Calculated properties

* Ba2IrO4 [I4/mmm], (001) surface, 6.5 Å film: r2SCAN meta-GGA D(E) averaged from about 0.2 eV below to about 0.2 eV above E<sub>F</sub> 0.500 states/eV per atom
* hexagonal diamond Si (11-20) surface, 9.6 Å film, hydrogen-capped: WC calculated band gap 1.27 eV; vs measured: bulk Si (4-layer polytype, P63/mmc): band gap 1.2 eV (optical transmission)
* ordered PdGe<sub>0.5</sub>Si<sub>0.5</sub> [Pmn2<sub>1</sub>, No. 31]: r2SCAN meta-GGA D(E) averaged from about 0.4 eV below to about 0.4 eV above E<sub>F</sub> 0.261 states/eV per atom
* CNNb<sub>2</sub> (10-10) surface [P-3m1, No. 164], 5.2 Å film: DFT (PBEsol) mean NN distance 2.116 Å, film thickness measured between the outermost atomic centers 3.797 Å, closest atom–atom distance 2.091 Å
* O<sub>6</sub>Pb<sub>2</sub>RuTa [P4/mmm, No. 123]: DFT (PBEsol) magnetic moment 0.10 Bohr magnetons per atom
* NbMoS4 [Pmn21]: GFN1-xTB (tight binding) average volume per atom 16.8 Å3/atom
* CaMgFeH6 [F-43m], Al substituting for Fe, 1 in 4: r2SCAN meta-GGA lattice parameter a 6.768 Å, mean dopant–neighbour distance over the 6 closest atoms 1.702 Å, relative change in volume per atom 3.795 %
* Ir<sub>2</sub>P, (111) slab, about 10 Å thick, with Ru for the outermost Ir: DFT (PBE) vacuum work function 4.59 eV
* Se<sub>2</sub>Te<sub>2</sub>TiZr [Pm, No. 6], two-dimensional crystal, 2 layers: DFT-LDA (remark: doubtful) D(E) averaged from about 0.2 eV below to about 0.2 eV above E<sub>F</sub> 0.291 states/eV per atom
* AlIn<sub>3</sub>Mg<sub>2</sub>O<sub>8</sub> [R-3m, No. 166]: r2SCAN meta-GGA calculated band gap 2.81 eV
* MnSe [R-3m, No. 166]: DFT (PBE) largest atomic spin magnetic moment 4.320 μB
* rock-salt ScSe (001) surface, 13.5 Å film: DFT (PBEsol) calculated band gap 0.00 eV